* Hf<sub>3</sub>Te<sub>2</sub> (I4/mmm, #139): HSE06+D3(BJ) atomic volume 22.8 Å^3/atom
* Hg<sub>7</sub>Se<sub>6</sub>Te (R3m, #160): LDA atomic volume 28.9 Å^3/atom
* LaAcCs<sub>2</sub>S<sub>4</sub> (P2/m, #10): r2SCAN+SOC atomic volume 34.1 Å^3/atom
* ZnPdLa<sub>2</sub>O<sub>6</sub> (R-3, #148): GGA-PBEsol atomic volume 12.2 Å^3/atom
* SnTaAsO6 (P312): r²SCAN atomic volume 11.8 Å^3/atom
* Ru<sub>3</sub>Zr<sub>2</sub>Hf (P4/mmm, #123): HSE06 atomic volume 17.0 Å^3/atom
* AlTi<sub>2</sub>C (R-3m, #166), -1.5% biaxial strain in the (11-20) plane: OFR2 atomic volume 13.5 Å^3/atom
* Pt3Se4TeS (Cm): vdW-DF3-opt2 atomic volume 20.9 Å^3/atom
* Ag4CaP2 (R-3m): r2SCAN+D3(BJ) atomic volume 18.3 Å^3/atom
* AuSeCl (P-1, #2): rVV10 atomic volume 27.2 Å^3/atom
* SnGe8Si3 (Pmm2): HSEsol atomic volume 22.5 Å^3/atom
* Ti<sub>2</sub>CO (P-3m1, #164): r²SCAN atomic volume 10.0 Å^3/atom
* SnLiAs (R-3m, #166), -3% biaxial strain in the (10-10) plane: r²SCAN atomic volume 21.4 Å^3/atom
* cobalt diboride (Pmmn, #59): PET-OMat-S (machine-learned potential) atomic volume 7.7 Å^3/atom
* Cu<sub>3</sub>RbTeSe (P3m1, #156): rev-vdW-DF2 atomic volume 28.9 Å^3/atom
* Li<sub>2</sub>CsTeI (I4mm, #107): r2SCAN-L atomic volume 33.2 Å^3/atom
* Mg<sub>2</sub>Ni<sub>3</sub>W (P4/mmm, #123): SevenNet-0 (machine-learned potential) (remark: doubtful: it relaxed to a cell whose proportions differ from the given one's by over 8%) atomic volume 14.1 Å^3/atom
* AlB<sub>4</sub>N<sub>5</sub> (R3m, #160), -1% biaxial strain in the (0001) plane: PET-OMat-S+D3(BJ) (machine-learned potential) atomic volume 6.6 Å^3/atom
* elemental rhodium (R-3m, #166): r2SCAN-L atomic volume 14.1 Å^3/atom [experiment: Rh (Fm-3m): volume 13.75 Å³/atom (diffraction)]
* MgHfPd2 (P4/mmm): HSE06 atomic volume 17.5 Å^3/atom
* ZnHgCd<sub>2</sub>S<sub>4</sub> (P3m1, #156): BLYP atomic volume 26.5 Å^3/atom
* Sn<sub>3</sub>TiSe<sub>8</sub> (P2/m, #10), +3.6% uniaxial strain along [100]: rVV10 atomic volume 26.3 Å^3/atom
* Be2CdZnTe4 (I-4): PET-OMAD-S (machine-learned potential) atomic volume 26.1 Å^3/atom
* Ag<sub>2</sub>BaSi<sub>2</sub> (I4/mmm, #139): PET-OMat-S (machine-learned potential) atomic volume 22.1 Å^3/atom